Computed values

Task: estimate the SevenNet-0 (machine-learned potential) result for Pb$_5$SeTe$_4$ (space group R$\bar{3}$m).
Answer: mean atomic volume 34 A^3/atom

Task: estimate the HSE06 hybrid DFT result for PtZnSi$_4$N$_4$ (space group P4$_2$/mcm).
Answer: mean atomic volume 30 A^3/atom

Q: What does r2SCAN meta-GGA give for Ni$_8$Li$_3$Cu (space group P$\bar{3}$m1)?
A: The mean atomic volume is 11 A^3/atom.

Q: What does DFT (PBEsol) give for Nb$_4$TaC$_2$N$_3$ (space group P$\bar{6}$m2)?
A: The mean atomic volume is 11 A^3/atom.

Task: estimate the HSE06 hybrid DFT result for Cd$_3$S$_2$Se (space group Immm).
Answer: mean atomic volume 21 A^3/atom

Task: estimate the r2SCAN meta-GGA result for VRh (space group Cmmm) (+1.6% [001] uniaxial strain).
Answer: mean atomic volume 13 A^3/atom
Experimentally, unstrained VRh (P4/mmm) has a volume of 13.58 Å³/atom (diffraction).

Task: estimate the SOGGA11-X result for YTlGeBr$_6$ (space group P312).
Answer: mean atomic volume 37 A^3/atom

Task: estimate the r2SCAN meta-GGA result for Sr2CdO3 (space group Imm2) (+1.6% biaxial strain in the (001) plane).
Answer: mean atomic volume 16 A^3/atom

Q: What does DFT (PBEsol) give for Sc$_3$PtCu$_2$ (space group P2/m)?
A: The mean atomic volume is 17 A^3/atom.

Q: What does DFT (PBEsol) give for BaTlSe$_6$I (space group P$\bar{6}$m2)?
A: The mean atomic volume is 33 A^3/atom.

Q: What does DFT (PBEsol) give for Li$_2$SrPbAs$_2$ (space group P$\bar{3}$m1)?
A: The mean atomic volume is 22 A^3/atom.

Q: What does HSE06 hybrid DFT give for Y$_2$ScPt$_6$Pd$_3$ (space group C2/m)?
A: The mean atomic volume is 17 A^3/atom.